1. tetragonal Zr2Nb (I4/mmm): vdW-DF-cx cell volume per atom 20 Å^3/atom
2. orthorhombic TaNb2V3Mn6 (Cmmm): HSE calculated E_g 0.0 eV
3. trigonal SrAg2S2 (P-3m1): GGA-PBEsol (remark: doubtful) static relative permittivity 15
4. tetragonal Ag2CuTaTe4 (P-42m), at 3 GPa: rev-vdW-DF2 cell volume per atom 28 Å^3/atom
5. monoclinic Ta10NbV (C2/m): vdW-DF3-opt1 cell volume per atom 17 Å^3/atom
6. tetragonal calcium wolframate (I41/a), +1.5% uniaxial strain along [001]: GGA-PBEsol (remark: without LO-TO splitting) top zone-centre optical mode 906 1/cm; vs measured: unstrained CaWO4 (I41/a): highest zone-centre phonon 910 cm⁻¹ (spontaneous Raman)
7. rhombohedral In5NAs4 (R3m): GGA-PBEsol ΔE_f 0.0 eV per atom
8. hexagonal MgGeSe2 (P63mc), on the lattice of MgGeS2: rVV10 (remark: without LO-TO splitting) top zone-centre optical mode 376 1/cm